| Compound | Space group | System | Theory | Remark | Result | expt. |
|---|---|---|---|---|---|---|
| Ge3Si | P3m1 | - | GFN1-xTB (tight binding) | without LO-TO splitting | highest zone-center phonon 324 cm-1 | - |
| Si3Sn | R3m | - | DFT (PBE) | - | theoretical band gap 0.15 eV | - |
| Al6Co2RhRu3 | Cm | ε_biax = -1.2% in the (001) plane | DFT (PBEsol) | - | energy relative to the unstrained cell 5.287 meV/atom; mean in-plane stress, positive in tension -5.474 GPa | - |
| SrCaGaTaO6 | I-4 | - | r2SCAN meta-GGA | - | formation energy -3.06 eV/atom | - |
| Hf2N3Nb | P-3m1 | - | DFT (PBE) | - | formation energy -1.52 eV/atom | - |
| YSc2Ga3N6 | Cm | - | PW91 | doubtful: it includes the strain energy of another functional's geometry | formation energy -0.86 eV/atom | - |
| KPb2 | Fd-3m | - | DFT (PBE) | - | longitudinal speed of sound in a polycrystal 2.152 km/s; transverse speed of sound in a polycrystal 0.991 km/s; elastic Debye temperature 99.71 K | - |
| LaB3O6 | C2/c | -1.2% biaxial strain in the (001) plane | PET-OMAD-S (machine-learned potential) | - | volume 10.7 Å³/atom | unstrained LaB3O6 (C2/c): volume = 10.53 Å³/atom (diffraction) |
| Ge3Sn2Te5 | C2/m | ε_biax = +1% in the (001) plane | MACE-MPA-0 (machine-learned potential) | - | volume 29.6 Å³/atom | - |
| O8Sn7Zn | Cm | uniaxial [100] strain of +2% | rev-vdW-DF2 | - | hole mass (harmonic mean over directions) 2.376 m_e; energy relative to the unstrained cell 0.223 meV/atom; uniaxial stress, positive in tension 0.353 GPa | - |
| BaCoOS | Cmcm | ε_biax = +2% in the (100) plane | DFT (PBE) | - | density of states within about 0.2 eV of the Fermi level 0.520 states/eV per atom; spin polarisation near the Fermi level -96.00 %; largest spin moment on one atom 2.221 μB; energy relative to the unstrained cell 5.864 meV/atom; mean in-plane stress, positive in tension 2.432 GPa | unstrained BaCoOS (orthorhombic, BaZnSO type, Cmcm): ordered moment = 3.017 μB (single crystal, for Co, 100 K, neutron Laue diffraction refinement) |
| TiMoSi2 | P21/m | -1.2% uniaxial strain along [001] | DFT (PBEsol) | - | longest distance from Mo to its first shell of neighbours 2.596 Å; mean transverse strain 0.366 % | - |